Calculated properties

Crystal; Symmetry; Method; Result; measured
beta-SbO2; C2/c; DFT-PBE; "density 6.30 g/cm³; energy above competing phases -57 meV/atom; cohesive energy 4.29 eV/atom"; "SbO2 (cervantite, Pna21): density = 6.64 g/cm³ (synthetic); SbO2 (phase not stated): cohesive energy = 4.1853 eV per atom (0 K)"
Li2ZrV2O5; C2/m; DFT (r2SCAN); formation energy -2.68 eV per atom; -
Ga2PtBr8; #12; hybrid DFT (HSE06); calculated least direct gap 3.31 eV; -
AlScMgO4; #160; DFT (r2SCAN); density 3.52 g/cm³; -
U2RbSe6; #71; DFT (r2SCAN); "shear modulus 22 GPa; Young's modulus 56 GPa"; -
TiWP; Pnma; DFT-PBEsol; volume 14.3 Å³ per atom; -
TiAg2Cs2S4; #132; DFT-PBE; calculated band gap 1.61 eV; band gap = 2.44 eV (optical absorption)
BiBaBS4; #12; DFT (r2SCAN); electronic permittivity by r2SCAN 5.82; -